Computed values

| Formula | Space group | System | experimental value | Functional | Remark | Result |
|---|---|---|---|---|---|---|
| wurtzite InP | - | (0001)-plane biaxial strain: +1% | unstrained InP (F-43m): volume = 25.03 Å³/atom (diffraction) | WC | - | volume 26 Å³/atom |
| TiSnSi<sub>2</sub>O<sub>8</sub> | P3 | - | - | r2SCAN meta-GGA | - | mean electron effective mass 2.98 m_e |
| Sn<sub>2</sub>SeS<sub>3</sub> | - | 2D form, ε<sub>biax</sub> = +0.75% in plane | - | PET-OMat-S (machine-learned potential) | - | energy relative to the unstrained cell 1.095 meV/atom; mean in-plane stress, positive in tension 0.576 N/m |
| EuPtSb | Pnma | - | a = 7.598, b = 4.654, c = 7.914 Å (powder X-ray diffraction, on the paper's own axes) | PBE+U | - | lattice constant a 7.701 Å; lattice constant b 4.703 Å; lattice constant c 8.041 Å |
| AgCoAl | I4mm | (001)-plane biaxial strain: +1.5% | - | MACE-MPA-0 (machine-learned potential) | - | lowest optical phonon at the zone centre (negative if imaginary) 104.8 cm⁻¹ |
| NbPt<sub>3</sub> | Pm-3m | - | - | DFT (PBEsol) | - | formation energy -0.5 eV/atom |
| Li<sub>2</sub>FeTe<sub>2</sub> | P-4m2 | - | - | DFT (PBE) | not the ground state | volume 26 Å³/atom |
| MnCl<sub>2</sub> | P-3m1 | - | - | MS2 | not the ground state | net magnetic moment 1.7 μB/atom |
| CaYPS | P4/mmm | - | - | DFT-LDA | - | density of states within about 0.2 eV of the Fermi level 0.039 states/eV per atom |
| Mo<sub>2</sub>Si<sub>5</sub>C<sub>7</sub> | R3m | (0001)-plane biaxial strain: +1% | - | DFT (PBEsol) | - | strain normal to the (0001) plane -0.500 % |
| ScTiN<sub>2</sub> | Pmmn | +1% uniaxial deformation along [010] | - | DFT (PBE) | - | longest distance from Sc to its first shell of neighbours 2.244 Å; mean transverse strain -0.183 % |
| InGaS<sub>2</sub> | P-6m2 | - | - | GW (G₀W₀@PBE) | - | computed band gap 1.8 eV |
| Al<sub>2</sub>InGaO<sub>6</sub> | P-6m2 | fixed Sc<sub>2</sub>InGaO<sub>6</sub> cell | - | DFT (PBE) | - | mean distance to the nearest neighbour 2.064 Å; mean distance from the Al site to its 6 nearest neighbours 2.171 Å |
| Fe<sub>2</sub>Co<sub>3</sub>Ni<sub>3</sub> | P4mm | -1.5% uniaxial deformation along [110] | - | DFT (PBEsol) | - | lattice constant a 3.457 Å; lattice constant c 7.022 Å; density 9.193 g/cm³; mean distance to the nearest neighbour 2.428 Å; shortest distance from Fe to its first shell of neighbours 2.428 Å; longest distance from Fe to its first shell of neighbours 2.483 Å |
| Ba<sub>2</sub>FeNbO<sub>6</sub> | P4/mmm | - | - | MACE-MPA-0 (machine-learned potential) | not the ground state | elastic constant C44 82.09 GPa; Poisson's ratio (Hill average) 0.264; longitudinal speed of sound in a polycrystal 6.258 km/s; transverse speed of sound in a polycrystal 3.546 km/s; elastic Debye temperature 487.3 K |
| GeSc<sub>4</sub>Te<sub>7</sub> | P-3m1 | - | - | DFT-LDA | - | hole mass (harmonic mean over directions) 0.344 m_e |
| L12 Pd3Fe | Pm-3m | +1.2% biaxial strain in the (001) plane | - | DFT (PBEsol) | - | density 11.03 g/cm³; mean distance to the nearest neighbour 2.701 Å; shortest distance from Pd to its first shell of neighbours 2.701 Å; longest distance from Pd to its first shell of neighbours 2.737 Å; strain normal to the (001) plane -1.528 % |
| SrS | Fm-3m | fixed SrSe cell | unstrained SrS (NaCl structure, Fm-3m): smallest direct gap = 4.83 eV (2 K, at X) | DFT (PBEsol) | - | computed smallest direct gap 2.816 eV |
| PbB<sub>2</sub>GeO<sub>6</sub> | R-3 | - | - | MACE-MPA-0 (machine-learned potential) | - | volume 11 Å³/atom |
| B1 LiCl | - | - | static permittivity = 11.95 | DFT-LDA | - | static dielectric constant 10 |
| CdTe | - | (001)-plane biaxial strain: +0.75% | unstrained CdTe (F-43m): volume = 34.01 Å³/atom (diffraction) | DFT-LDA | - | volume 34 Å³/atom |
| Hg<sub>6</sub>SeS<sub>2</sub>Te<sub>3</sub> | P31m | - | - | DFT (PBE) | doubtful: it includes the strain energy of another functional's geometry | formation energy -0.2 eV/atom |
| Ti<sub>6</sub>C<sub>5</sub> | C2/m | - | - | DFT (PBEsol) | - | density of states within about 0.4 eV of the Fermi level 0.301 states/eV per atom |
| BaSrCuO3 | Imm2 | +1% biaxial strain in the (001) plane | - | DFT (PBE) | - | lattice constant a 3.752 Å; lattice constant b 4.138 Å; lattice constant c 12.86 Å; density 5.598 g/cm³; mean distance to the nearest neighbour 2.181 Å; shortest distance from O to its first shell of neighbours 1.920 Å |